Computed values

[SOGGA11] AlIn2 in C2/m: average volume per atom = 24.9 Å³/atom
[DFT-r2SCAN] ThCr2Si2-type Co2Si2Sr, +0.5% biaxial strain in the (001) plane (remark: without LO-TO splitting): highest phonon wavenumber at q = 0 (without LO–TO splitting) = 396 cm⁻¹
[DFT-PBEsol] HfSb2 in P4/nmm, +6.75% shear strain between [110] and [001]: lowest zone-center optical phonon frequency (negative if imaginary) = 60.12 cm⁻¹
[DFT-HSE06] AlCu2Mo in P2/m: calculated band gap = 0.00 eV
[DFT-r2SCAN] MAX-phase CGaNb2, +1.5% biaxial strain in the (0001) plane: average volume per atom = 14.7 Å³/atom
[DFT-PBEsol] Au4Cr in C2/m: unit-cell edge length a = 9.065 Å, lattice parameter b = 3.977 Å, unit-cell edge length c = 6.409 Å, mass density = 16.95 g/cm3, mean nearest-neighbour (NN) spacing = 2.815 Å, lattice angle β of the conventional cell = 134.6 deg
[DFT-r2SCAN] Y3PtNi2 in P4/mmm: E_form = -0.65 eV/atom
[DFT-PBEsol] Sc2AlN3 in Immm, -1.5% uniaxial strain along [001]: average volume per atom = 10.2 Å³/atom
[r2SCAN+rVV10] AgNiY in Cmcm, on the lattice of YPtAg: DOS within ~0.2 eV of E_F = 0.648 states/eV per atom
[DFT-r2SCAN] CuPtF6 in R-3, +1% uniaxial strain along [0001] (remark: without LO-TO splitting): highest phonon wavenumber at q = 0 (without LO–TO splitting) = 571 cm⁻¹
[DFT-PBEsol] Li4Sr3SnGeN6 in Cm: average high-frequency dielectric constant = 5.805, orientationally averaged refractive index in the long-wavelength limit = 2.409
[DFT-r2SCAN] AlIn5Sb6 in R3: mass density = 5.397 g/cm3, mean nearest-neighbour (NN) spacing = 2.768 Å, unit-cell edge length a = 7.923 Å, unit-cell edge length c = 22.61 Å, average first-shell bond length around the Sb site = 2.789 Å
[MVS] F4N2Ta in P-1, +1.5% uniaxial strain along [001]: DOS within ~0.2 eV of E_F = 0.706 states/eV per atom
[TASK] ordered RbSbS0.5Te0.5Se in P1: electron effective mass = 0.52 m₀
[DFT-r2SCAN] Co2In3Ti3 in P-62m, on the lattice of Zr3Co2In3 (remark: without LO-TO splitting): highest phonon wavenumber at q = 0 (without LO–TO splitting) = 220 cm⁻¹
[PET-OMat-S (machine-learned potential)] C5NbRuW3 in P3m1: Voigt–Reuss–Hill shear modulus = 203.5 GPa, Young's modulus E in the Hill approximation = 508.3 GPa, elastic tensor component C11 = 585.5 GPa, elastic tensor component C12 = 198.0 GPa, elastic tensor component C13 = 170.1 GPa, elastic tensor component C33 = 809.4 GPa
[AM05] Al4As4GaInP2 in Cm, +1% biaxial strain in the (100) plane: calculated lowest direct bandgap = 1.503 eV
[DFT-PBEsol] ScNiC2 in Amm2: DOS within ~0.2 eV of E_F = 0.356 states/eV per atom, avg. Fermi velocity v_F = 3.069 10⁵ m/s, Voigt–Reuss–Hill shear modulus = 105.5 GPa, Young's modulus E in the Hill approximation = 266.4 GPa, ħω_p (directional average) = 3.101 eV, (ρλ)_avg over directions = 17.07 10⁻¹⁶ Ω m²
[DFT-PBEsol] Ag5Ba2BiSSe5 in Cm (remark: doubtful): average high-frequency dielectric constant = 10.74, orientationally averaged refractive index in the long-wavelength limit = 3.277
[HSEsol+SOC] La2SiZn in Pmc21: calculated band gap = 0.00 eV
[RS-DDH] BaNiO4Sr2 in C2/c: total magnetic moment per atom = 0.25 Bohr magnetons per atom
[DFT-PBEsol] AsCaLi in P4/nmm: E_form = -0.70 eV/atom
[DFT-PBEsol] Ta2WMo2C5 in P3m1: Voigt–Reuss–Hill shear modulus = 212.4 GPa, Young's modulus E in the Hill approximation = 530.5 GPa, elastic tensor component C11 = 603.5 GPa, elastic tensor component C12 = 226.8 GPa, elastic tensor component C13 = 165.3 GPa, elastic tensor component C33 = 865.8 GPa
[DFT-PBEsol] powellite (CaMoO4), +2% biaxial strain in the (001) plane, other dimensions held: E(ε) − E(0) = 6.071 meV atom⁻¹, mean in-plane stress σ_∥ (positive = tensile) = 3.567 GPa
[DFT-r2SCAN] hexagonal PRuZr: unit-cell edge length a = 6.441 Å, unit-cell edge length c = 3.813 Å, mass density = 8.118 g/cm3, mean nearest-neighbour (NN) spacing = 2.545 Å; vs experiment: a = 6.459, c = 3.778 Å (powder X-ray diffraction)
[evGW0@r2SCAN] CaH4NaRb in I4mm: calculated lowest direct bandgap = 6.268 eV
[DFT-PBEsol] Na2GeN2 in I4/mmm, -1.5% biaxial strain in the (100) plane: lowest zone-center optical phonon frequency (negative if imaginary) = 82.57 cm⁻¹
[AK13] PtS2SeSn in C2/m: electron effective mass = 0.94 m₀
[DFT-PBEsol] In6Rh in P4/mmm: DOS within ~0.2 eV of E_F = 0.471 states/eV per atom, Voigt–Reuss–Hill shear modulus = 5.27 GPa, Young's modulus E in the Hill approximation = 15.37 GPa, elastic tensor component C11 = 78.80 GPa, elastic tensor component C12 = 53.15 GPa, elastic tensor component C13 = 55.71 GPa
[DFT-PBEsol] BaGe3Pt in I4mm: average volume per atom = 21.1 Å³/atom; vs experiment: volume 21.31 Å³/atom (293 K, diffraction)
[MACE-MPA-0 (machine-learned potential)] BeCdS4Zn2 in P3m1: average volume per atom = 20.2 Å³/atom
[BLYP] BaN2Nb2O4Pb in I4mm: hole eff. mass (directional harmonic avg.) = 0.706 m₀